Relaxed structures from a DFT study of interstitial Ar in SrTiO3 (Pm-3m)

They can include metastable forms and reference structures, such as a clean host or a free molecule. Learned potentials proposed many of the starting structures, and made any amorphous part.

A periodic cell (ArO36Sr12Ti12, charge +1, net moment 1 μB), relaxed in HSE06 with forces of up to 0.14 eV/Å left:
61
Lattice="3.9067 7.8133 3.9067 3.9067 3.9067 -7.8133 -3.9067 7.8133 -3.9067" pbc="T T T"
Ti 1.906 9.735 -9.787
O -0.026 9.843 -9.631
O 2.026 5.884 -7.783
Sr 0.185 7.713 -7.814
Sr 3.88 7.804 -7.752
O 1.985 9.79 -7.755
Sr 0.223 11.797 -7.763
Sr 3.871 11.674 -7.735
O 2.035 13.55 -7.746
Sr 3.845 15.553 -7.746
Ti -1.936 10.078 -6.025
O 2.098 15.554 -5.974
Ti 1.956 13.678 -5.858
O 3.901 5.734 -5.764
Ti 1.887 5.811 -5.759
O -0.068 6.032 -5.759
O 2.028 7.808 -5.839
O -0.046 9.654 -5.811
Ti 1.945 9.725 -5.838
O 3.93 9.83 -5.807
O 3.964 13.526 -5.768
Ti 5.871 13.626 -5.788
O 5.791 15.609 -5.786
O 5.773 7.783 -5.731
Ti 5.851 9.69 -5.748
O 1.878 11.677 -5.729
Ar -2.191 7.808 -5.302
O 1.999 2.897 -3.93
Sr 3.946 7.779 -3.873
Sr 3.919 11.612 -3.95
Sr -0.006 11.652 -3.891
O 1.942 5.862 -3.844
Sr 0.179 7.792 -3.774
O 1.994 9.646 -3.835
O 5.858 9.742 -3.838
O -1.957 9.901 -3.839
O 1.974 13.697 -3.812
O 1.95 16.617 -3.743
Sr 7.478 11.647 -3.584
O 5.618 11.791 -2.081
O 0.091 2.134 -1.985
O -1.876 7.78 -2.033
Ti -1.982 9.742 -2.031
O 2.175 11.583 -2.014
Ti 1.952 13.321 -2
O 0.014 5.769 -1.929
Ti 1.919 5.857 -1.874
O 3.94 5.961 -1.912
Ti 1.919 9.646 -1.889
O 0.037 9.817 -1.935
O 0.05 13.445 -1.941
O 1.867 7.776 -1.849
O 3.954 9.558 -1.805
O 2.141 4.006 -1.748
Ti 5.804 9.656 -1.712
Sr 3.72 7.682 0.014
O 1.935 9.755 0.043
O 1.885 13.471 0.047
O 1.936 5.862 0.075
Sr 3.745 11.748 0.053
O 2.144 7.791 2.046

A periodic cell (ArO36Sr12Ti12), relaxed in HSE06 with forces of up to 0.22 eV/Å left:
61
Lattice="3.9067 7.8133 3.9067 3.9067 3.9067 -7.8133 -3.9067 7.8133 -3.9067" pbc="T T T"
Ti 1.926 9.736 -9.778
O -0.051 9.84 -9.586
O 2.071 5.907 -7.799
Sr 0.186 7.7 -7.796
Sr 3.918 7.78 -7.784
O 2.006 9.78 -7.767
Sr 0.276 11.806 -7.76
Sr 3.897 11.665 -7.735
O 2.061 13.55 -7.731
Sr 3.843 15.563 -7.741
Ti -1.938 10.038 -6.252
O 2.098 15.532 -5.971
O -0.053 9.687 -5.873
Ti 1.986 13.697 -5.851
O 2.019 7.814 -5.847
Ti 1.956 9.72 -5.849
O 3.93 9.825 -5.811
Ti 5.895 13.623 -5.779
O 5.782 15.613 -5.795
O 3.889 5.724 -5.737
Ti 1.909 5.814 -5.739
O -0.091 6.052 -5.749
O 5.769 7.779 -5.734
Ti 5.853 9.685 -5.73
O 1.885 11.652 -5.747
O 3.97 13.518 -5.743
Ar -2.186 7.842 -5.244
O 2.009 3.103 -3.937
O 5.857 9.732 -3.882
Sr -0.019 11.616 -3.924
Sr 3.897 11.592 -3.947
O 1.933 5.903 -3.849
Sr 0.194 7.791 -3.758
Sr 3.961 7.794 -3.84
O 1.997 9.648 -3.841
O -1.965 9.895 -3.795
O 1.976 13.632 -3.821
O 1.943 16.514 -3.74
Sr 7.46 11.608 -3.554
O 0.084 2.128 -2.07
O 5.573 11.828 -2.14
O -0.007 5.783 -1.956
O -1.89 7.771 -2.008
Ti -1.972 9.735 -2.035
O 2.166 11.588 -1.995
Ti 1.944 13.324 -2.016
O 0.048 13.455 -1.971
Ti 1.944 5.808 -1.865
O 3.935 5.936 -1.921
O 1.885 7.788 -1.852
Ti 1.926 9.639 -1.867
O 0.039 9.815 -1.94
O 3.962 9.569 -1.759
O 2.084 4 -1.706
Ti 5.821 9.679 -1.523
Sr 3.725 7.658 0.029
O 1.9 9.752 0.042
Sr 3.717 11.783 0.039
O 1.914 5.883 0.059
O 1.838 13.478 0.054
O 2.143 7.799 2.048

A periodic cell (ArO36Sr12Ti12, charge +2), relaxed in DD-RSH-CAM with forces of up to 0.11 eV/Å left:
61
Lattice="3.9067 7.8133 3.9067 3.9067 3.9067 -7.8133 -3.9067 7.8133 -3.9067" pbc="T T T"
Ti 1.908 9.812 -9.698
O 1.911 11.776 -9.605
Ti 2.017 13.677 -9.355
Sr 3.711 8.063 -7.857
O 2.133 5.928 -7.789
Sr 0.056 7.741 -7.797
O 1.907 9.74 -7.818
Sr -0.034 11.712 -7.808
Sr 3.957 11.67 -7.735
Sr 4.004 15.624 -7.712
O 2.119 13.779 -7.633
Ti -2.093 9.74 -6.173
O 0.057 9.761 -6.194
O 5.802 7.745 -5.896
O 3.88 9.757 -5.907
O 3.862 17.553 -5.914
Ti 2.045 5.815 -5.828
O 1.943 7.828 -5.784
Ti 2.056 9.74 -5.765
O 1.954 11.722 -5.847
O 5.824 11.696 -5.782
Ti 5.834 13.642 -5.809
Ti 1.946 13.598 -5.676
O 3.909 13.672 -5.663
O 1.894 15.625 -5.703
O 3.876 5.865 -5.49
O -0.572 9.71 -4.941
O 1.945 2.128 -4.014
O 1.827 5.784 -3.851
O -1.963 5.991 -3.898
O 5.738 9.649 -3.889
O 1.976 9.81 -3.896
Sr 7.531 11.358 -3.918
Sr 0.1 7.662 -3.769
Sr 3.828 7.794 -3.805
Ar -2.689 9.641 -3.807
Sr 3.892 11.697 -3.826
Sr 0.055 11.776 -3.753
O 1.864 13.579 -3.847
O 5.823 11.748 -2.056
O 1.857 15.649 -2.137
Ti 1.941 5.77 -1.953
O 3.874 5.818 -1.959
O 1.926 7.804 -1.952
Ti 5.795 9.652 -1.984
O -0.085 9.764 -1.993
O 3.862 13.699 -1.98
O 1.852 3.87 -1.9
O -0.051 5.884 -1.888
Ti 1.939 9.75 -1.874
O 3.845 9.753 -1.887
O -0.079 13.62 -1.88
Ti 2.003 13.71 -1.883
O 1.92 11.72 -1.849
O 1.938 5.852 0.034
Sr 3.792 7.729 0
O 1.781 9.705 0.015
Sr 3.842 11.754 -0.016
O 3.859 9.755 1.702
Ti 1.951 5.754 1.93
O 1.933 11.731 1.922

A periodic cell (ArO36Sr12Ti12, charge +1, net moment 1 μB), relaxed in DD-RSH-CAM with forces of up to 0.11 eV/Å left:
61
Lattice="3.9067 7.8133 3.9067 3.9067 3.9067 -7.8133 -3.9067 7.8133 -3.9067" pbc="T T T"
Ti 1.91 9.734 -9.787
O 1.904 7.797 -9.692
O -0.027 9.819 -9.641
O 2.024 5.891 -7.787
Sr 0.186 7.714 -7.815
Sr 3.877 7.798 -7.753
O 1.984 9.783 -7.752
Sr 0.226 11.792 -7.783
Sr 3.872 11.674 -7.733
O 2.023 13.555 -7.739
Sr 3.836 15.555 -7.738
Ti -1.943 10.09 -6.03
O 2.07 15.551 -5.974
Ti 1.952 13.667 -5.857
Ti 1.893 5.81 -5.76
O 3.903 5.76 -5.769
O -0.072 5.991 -5.763
O 1.991 7.815 -5.831
O -0.05 9.709 -5.822
Ti 1.947 9.726 -5.837
Ti 5.853 9.691 -5.755
O 3.929 9.805 -5.801
O 3.962 13.554 -5.77
Ti 5.866 13.629 -5.788
O 0.032 13.741 -5.811
O 5.8 7.787 -5.74
O 1.902 11.677 -5.746
Ar -2.151 7.813 -5.294
O 1.997 2.884 -3.919
Sr 3.954 7.778 -3.873
Sr 3.928 11.605 -3.942
Sr -0.015 11.651 -3.903
O 1.946 5.861 -3.846
Sr 0.198 7.79 -3.76
O 1.988 9.655 -3.837
O 5.86 9.743 -3.848
O -1.948 9.904 -3.824
O 1.973 13.667 -3.808
O 1.954 16.619 -3.744
Sr 7.476 11.645 -3.592
O 5.653 11.803 -2.087
O 0.093 2.113 -1.991
O -1.905 7.78 -2.017
Ti -1.978 9.74 -2.03
O 2.141 11.579 -1.996
Ti 1.948 13.311 -2
O 0.012 5.807 -1.93
Ti 1.921 5.863 -1.874
O 1.905 7.778 -1.865
Ti 1.92 9.648 -1.886
O 0.04 9.784 -1.926
O 0.054 13.469 -1.944
O 3.959 9.584 -1.806
O 2.078 4.011 -1.735
Ti 5.808 9.643 -1.716
Sr 3.724 7.69 0.02
O 1.942 9.743 0.042
O 1.891 13.468 0.049
O 1.935 5.876 0.072
Sr 3.746 11.748 0.055
O 2.116 7.796 2.047

A periodic cell (ArO36Sr12Ti12), relaxed in DD-RSH-CAM with forces of up to 0.10 eV/Å left:
61
Lattice="3.9067 7.8133 3.9067 3.9067 3.9067 -7.8133 -3.9067 7.8133 -3.9067" pbc="T T T"
Ti 1.93 9.733 -9.77
O -0.059 9.821 -9.591
O 2.076 5.912 -7.807
Sr 0.194 7.69 -7.8
Sr 3.924 7.769 -7.788
O 2.004 9.772 -7.766
Sr 0.28 11.807 -7.765
Sr 3.898 11.668 -7.732
O 2.053 13.556 -7.725
Sr 3.83 15.569 -7.726
Ti -1.94 10.051 -6.269
O 2.074 15.525 -5.958
O -0.057 9.721 -5.889
O -0.097 6.025 -5.756
O 1.987 7.817 -5.843
Ti 1.959 9.722 -5.849
O 3.923 9.806 -5.814
O 1.907 11.652 -5.758
Ti 5.894 13.626 -5.786
O 0.025 13.726 -5.82
Ti 1.985 13.683 -5.846
O 5.795 15.613 -5.799
O 3.888 5.748 -5.739
Ti 1.917 5.816 -5.745
O 5.788 7.78 -5.739
Ti 5.852 9.682 -5.739
O 3.966 13.536 -5.747
Ar -2.165 7.845 -5.244
O 2.009 3.101 -3.941
O 1.934 5.907 -3.852
O 5.859 9.736 -3.9
Sr -0.032 11.605 -3.935
Sr 3.914 11.585 -3.94
Sr 0.209 7.79 -3.75
Sr 3.977 7.799 -3.833
O 1.991 9.656 -3.842
O -1.956 9.888 -3.772
O 1.975 13.61 -3.822
O 1.948 16.507 -3.737
Sr 7.457 11.601 -3.559
O 0.084 2.118 -2.076
O 5.598 11.842 -2.142
O -0.011 5.811 -1.956
O -1.914 7.769 -1.995
Ti -1.965 9.736 -2.02
O 2.14 11.588 -1.982
Ti 1.938 13.325 -2.011
O 0.047 13.473 -1.975
Ti 1.946 5.815 -1.869
O 1.906 7.788 -1.862
Ti 1.931 9.642 -1.865
O 0.042 9.785 -1.928
O 3.966 9.588 -1.756
O 2.045 4.003 -1.709
Ti 5.825 9.663 -1.499
Sr 3.724 7.659 0.03
O 1.904 9.75 0.04
Sr 3.723 11.794 0.042
O 1.912 5.89 0.055
O 1.838 13.48 0.058
O 2.121 7.802 2.042

A periodic cell (ArO36Sr12Ti12, charge +1, atomic moments summing to 0.9 μB), relaxed in r2SCAN with forces of up to 0.19 eV/Å left:
61
Lattice="3.9067 7.8133 3.9067 3.9067 3.9067 -7.8133 -3.9067 7.8133 -3.9067" pbc="T T T"
Ti 1.915 9.735 -9.78
O -0.026 9.838 -9.62
O 2.034 5.888 -7.773
Sr 0.185 7.715 -7.816
Sr 3.889 7.802 -7.752
O 1.995 9.791 -7.758
Sr 0.231 11.791 -7.768
O 2.039 13.546 -7.762
Sr 3.885 11.676 -7.743
Sr 3.845 15.551 -7.75
Ti -1.938 10.059 -6.015
O 2.077 15.56 -5.992
O 3.899 5.733 -5.757
Ti 1.9 5.808 -5.762
O -0.068 6.024 -5.754
O 2.027 7.8 -5.828
O -0.042 9.667 -5.82
Ti 1.955 9.72 -5.83
Ti 5.856 9.7 -5.75
O 3.926 9.823 -5.8
O 3.953 13.54 -5.762
Ti 5.877 13.628 -5.788
Ti 1.965 13.672 -5.847
O 5.803 15.607 -5.787
O 5.783 7.78 -5.737
O 1.883 11.683 -5.726
Ar -2.167 7.807 -5.317
Sr 3.923 11.617 -3.95
O 1.995 2.912 -3.916
Sr 3.953 7.777 -3.864
O -1.967 9.903 -3.856
Sr -0.005 11.649 -3.883
O 1.952 5.842 -3.841
Sr 0.182 7.793 -3.76
O 2 9.647 -3.844
O 5.856 9.744 -3.827
O 1.972 13.72 -3.816
O 1.954 16.617 -3.747
Sr 7.491 11.648 -3.578
O 5.615 11.771 -2.092
O 0.072 2.106 -2.003
O -1.878 7.779 -2.036
Ti -1.977 9.737 -2.02
O 2.161 11.585 -2.023
Ti 1.951 13.335 -1.994
O 0.004 5.783 -1.938
Ti 1.928 5.858 -1.876
O 3.933 5.937 -1.911
O 1.883 7.775 -1.86
Ti 1.929 9.653 -1.889
O 0.028 9.812 -1.944
O 0.04 13.464 -1.948
O 3.935 9.57 -1.797
O 2.098 3.999 -1.719
Ti 5.813 9.673 -1.719
Sr 3.729 7.685 0.02
O 1.918 9.755 0.045
O 1.87 13.468 0.032
O 1.924 5.868 0.08
Sr 3.74 11.752 0.051
O 2.126 7.79 2.05
